DFT results

Bi<sub>2</sub>Te<sub>2</sub>S (C2/m, No. 12); HSE06+D3(BJ); volume: 29 Å³ per atom; vs observed: Bi2Te2S (R-3m): volume 32.29 Å³/atom (diffraction)
NiPd<sub>2</sub>Zn<sub>3</sub> (P4/mmm, No. 123); SG4; volume: 13 Å³ per atom
Cd<sub>4</sub>La<sub>3</sub>GdPd<sub>8</sub> (R-3m, No. 166); DFT-PBEsol; volume: 21 Å³ per atom
YbPd<sub>3</sub>Pt<sub>2</sub> (Cmmm, No. 65); SevenNet-0 (machine-learned potential); volume: 18 Å³ per atom
Sr4Ir2Cd3In (Cm); MACE-MPA-0 (machine-learned potential); volume: 29 Å³ per atom
Ti<sub>4</sub>NiZn (P4/mmm, No. 123); DFT-PBEsol; volume: 15 Å³ per atom
Mn<sub>4</sub>Co<sub>5</sub>Ni (P4/mmm, No. 123); PET-OMat-S (machine-learned potential); volume: 11 Å³ per atom
monoclinic Cd3Mg2SSeTe4Zn (Cm); DFT-PBEsol; volume: 30 Å³ per atom